First-principles data

Formula	Symmetry	System	Functional	Result	measured
Hf<sub>2</sub>Ta<sub>3</sub>VC<sub>6</sub>	P3m1	-	DFT (LDA)	density of states within about 0.4 eV of the Fermi level 0.311 states/eV per atom	-
LaPd<sub>4</sub>In<sub>2</sub>	I4/mmm	-	M06-SX	theoretical band gap 0.0 eV	-
Ta9Mo	C2/m	-	MACE-MPA-0 (machine-learned potential)	volume 18 Å³/atom	-
La<sub>2</sub>Pt<sub>3</sub>IrSn<sub>4</sub>	C222	neutral tin-site vacancy (V<sub>Sn</sub>) (site 1 of 3), 30-atom simulation cell	DFT (r2SCAN)	density of states within about 0.4 eV of the Fermi level 0.596 states/eV per atom	-
Nb5Te4	I4/m	-	r2SCAN+SOC	density of states within about 0.2 eV of the Fermi level 0.576 states/eV per atom	-
Fe<sub>3</sub>RhPd<sub>2</sub>(100) surface	Cmmm	7.5 Å thick film	DFT (PBEsol)	net magnetic moment 1.8 μB/atom	-
Pt4Cu3Al3	P3m1	-	hybrid DFT (HSE06)	density of states within about 0.2 eV of the Fermi level 0.289 states/eV per atom	-
ScTeI	-	two-dimensional crystal	HISS	theoretical widest gap near the Fermi level 2.004 eV; theoretical gap between filled and empty levels 2.004 eV	-
ScOCl	Pmmn	two-dimensional crystal, layer count 3	r2SCAN+rVV10	ionization energy 8.7 eV	-
CsAgO	I4/mmm	-	hybrid DFT (HSE06)	lattice constant a 10.34 Å; lattice constant c 6.239 Å	a = 10.243, c = 6.168 Å (diffraction)
WRh<sub>2</sub>(001) surface	I4<sub>1</sub>/amd	5.7 Å thick film	hybrid DFT (HSE06)	density of states within about 0.2 eV of the Fermi level 0.640 states/eV per atom	-
NbCoPb	F-43m	-	DFT (LDA)	bulk modulus 168 GPa	-